Rb₅P₂Br₂ (space group Cmce, No. 64) | r²SCAN+rVV10 | volume: 35.7 A^3/atom
Th2PaPuSe4 (space group P2/m) | r²SCAN+rVV10 | volume: 25.2 A^3/atom
Na₂NiCoF₈ (space group Cmmm, No. 65) | r²SCAN+U | volume: 12.3 A^3/atom
YMnAl₂ (space group Cmcm, No. 63) | DFT-r2SCAN | volume: 19.4 A^3/atom
MnS₅F (space group P1, No. 1) | r²SCAN+rVV10 | volume: 20.5 A^3/atom
ScTiP (space group P4/nmm, No. 129) | DFT-r2SCAN | volume: 16.6 A^3/atom
BaIrCu₂ (space group R-3m, No. 166) | DFT-r2SCAN | volume: 21.6 A^3/atom
NiZn₂ (space group Cmcm, No. 63) | DFT-r2SCAN | volume: 12.2 A^3/atom
Gd₃Al₂ (space group P4₂/mnm, No. 136) | DFT-r2SCAN | volume: 26.5 A^3/atom
Cs₂LiCeCl₆ elpasolite | r²SCAN+U | volume: 30.5 A^3/atom
Ba₂Mn₂PO₃F₇ (space group P2₁/c, No. 14) | r²SCAN+U | volume: 14.9 A^3/atom
LaOsSi₃ (space group I4mm, No. 107) | DFT-r2SCAN | volume: 18.4 A^3/atom
C₁₅H₁₂N₂OS (space group P-1, No. 2) | r²SCAN+rVV10 | volume: 9.7 A^3/atom
ScHfZr2As4 (space group P2/m) | DFT-r2SCAN | volume: 20.1 A^3/atom
La4PtAl (space group P21/m) | DFT-r2SCAN | volume: 29.6 A^3/atom
Fe₄Pd₁₅Zn (space group P4/mmm, No. 123) | DFT-r2SCAN | volume: 14.4 A^3/atom
Rb₂TlMo₃F₁₂ (space group C2/m, No. 12) | r²SCAN+U | volume: 18.9 A^3/atom
NiAuGe₂ (space group P-3m1, No. 164) | DFT-r2SCAN | volume: 16.2 A^3/atom
CuSb₂F₈ (space group C2/m, No. 12) | r²SCAN+rVV10 | volume: 15.0 A^3/atom
K2Cr2GeSe6 (space group C2/m) | r²SCAN+rVV10 | volume: 24.9 A^3/atom
HfZnGaAl (space group Pmmm, No. 47) | DFT-r2SCAN | volume: 16.2 A^3/atom
Sc3NiN (space group Cmcm) | DFT-r2SCAN | volume: 15.8 A^3/atom
alpha-ZnC₂O₄·2H₂O | r²SCAN+rVV10 | volume: 8.9 A^3/atom [measured: volume = 9.58 Å³/atom (293 K, diffraction)]
CsAlF₄ (space group Pnma, No. 62) | DFT-r2SCAN | volume: 17.5 A^3/atom [measured: volume = 17.42 Å³/atom (diffraction)]
Sc₈RuGa₂ (space group C2/m, No. 12) | DFT-r2SCAN | volume: 21.1 A^3/atom
C₁₅H₁₁N₃O₃ (space group P-1, No. 2) | r²SCAN+rVV10 | volume: 9.4 A^3/atom
C₈H₂Cl₅N (space group P2₁/m, No. 11) | r²SCAN+rVV10 | volume: 15.6 A^3/atom [measured: volume = 16.51 Å³/atom (299 K, diffraction)]
C₁₂H₈Br₂HgN₄ (space group P-1, No. 2) | r²SCAN+rVV10 | volume: 13.1 A^3/atom
Ra₂NdCu₂NbO₈ (space group P4/mmm, No. 123) | DFT-r2SCAN | volume: 13.9 A^3/atom
LaPS₄ (space group P2₁/m, No. 11) | r²SCAN+rVV10 | volume: 24.7 A^3/atom
Hf₃PN₆ (space group Cmc2₁, No. 36) | DFT-r2SCAN | volume: 11.3 A^3/atom
GdTeAt (space group Pmmn, No. 59) | r²SCAN+rVV10 | volume: 40.2 A^3/atom